Simulation summary

crystal	symmetry	case	method	remark	result	experimental value
CeFeIrP₂	I4̄m2	-	PET-OMat-S (machine-learned potential)	-	atomic volume 15.5 A^3/atom	-
Ni₂CoSn	Fm3̄m	-	PBEsol	-	magnetic moment 0.38 μB/atom	-
ilmenite-type ZnSnO3	R-3	-	HSE06	-	calculated bandgap energy 2.98 eV	optical gap 3.7 eV (at an unstated temperature, by optical absorption)
silver tetrafluoroborate (AgBF₄)	Cmcm	-	PBE	doubtful	m_h* (harmonic average over directions) 4.681 mₑ	-
B1 hafnium carbide	-	-3% uniaxial strain along [001]	PBE	-	D_calc 12.78 g cm⁻³; mean distance to the closest neighbouring atom 2.259 Å; shortest C–X distance (X in the first shell) 2.259 Å; largest C–ligand distance in the first coordination shell 2.341 Å; average lateral strain 0.536 %	unstrained HfC (NaCl type, Fm-3m): density 12.67 g/cm³ (X-ray density)
SnSi₄C	P3m1	-1.6% biaxial strain in the (0001) plane	r2SCAN	-	lattice parameter a 3.662 Å; lattice constant c 9.463 Å; D_calc 3.672 g cm⁻³; mean distance to the closest neighbouring atom 2.180 Å; shortest Si–X distance (X in the first shell) 1.911 Å; largest Si–ligand distance in the first coordination shell 2.562 Å	-
InAlAsBi	Pmm2	+2.4% shear strain between [010] and [001]	PBEsol	-	calculated bandgap energy 0.00 eV	-
lanthanum aluminate (LaAlO₃)	I4/mcm	+4.5% shear strain between [110] and [001]	r2SCAN	-	mean distance to the closest neighbouring atom 2.024 Å; shortest Al–X distance (X in the first shell) 1.899 Å; largest Al–ligand distance in the first coordination shell 1.907 Å	-
Mn2FeTe3	R32	-	PET-OMat-S (machine-learned potential)	-	enthalpy of formation -0.03 eV/atom	-
LaRh₃	R3̄m	+1% uniaxial strain along [11-20]	PBEsol	-	lattice constant c 26.26 Å; D_calc 10.53 g cm⁻³; mean distance to the closest neighbouring atom 2.719 Å; shortest Rh–X distance (X in the first shell) 2.600 Å; largest Rh–ligand distance in the first coordination shell 2.723 Å; average lateral strain -0.395 %	unstrained LaRh3 (R-3m): a = 5.326, c = 26.46 Å (diffraction)
ZnGe2SnO5	P3m1	-	rVV10	-	atomic volume 15.1 A^3/atom	-
magnesium plumbide (Mg₂Pb)	Fm3̄m	+1.5% biaxial strain in the (001) plane	LDA	doubtful: the k-mesh, or the interpolation on it, may be too coarse	DOS within ~0.2 eV of E_F 0.129 states/eV per atom	-